Simulation summary

rhombohedral magnesium zirconium lead oxide Mg2ZrPbO6 (space group #146) was studied in WC, where its calculated lowest direct bandgap equals 2.651 eV.
Within DFT-r2SCAN, tetragonal ordered AlAs0.75Sb0.25 (space group #115) is found to have a calculated lowest direct bandgap of 1.366 eV.
Within HSE06+D3, monoclinic GeIBr2 (space group #12) (pressure: 1 GPa) is found to have a calculated lowest direct bandgap of 3.342 eV and a hole conductivity effective mass (directional harmonic mean) of 1.916 m0.
C4OS5 (space group Pc) (at 4 GPa) was studied in DFT (LDA), where its calculated lowest direct bandgap equals 1.367 eV.
In experiments on unstrained SnO2 (P42/mnm), the band gap is 3.6 eV (300 K, optical). Within evGW@r²SCAN, rutile SnO2 (under +2.25% shear between [110] and [001]) is found to have a calculated lowest direct bandgap of 3.610 eV.
SrCaPb (space group Pnma) was studied in DFT-HSE06, where its calculated lowest direct bandgap equals 0.659 eV.
triclinic C6H11NO2 (space group #2) was studied in vdW-DF2, where its calculated lowest direct bandgap equals 4.909 eV.
monoclinic platinum tin selenide PtSnSe3 (space group #12) was studied in rev-vdW-DF2, where its calculated lowest direct bandgap equals 0.653 eV.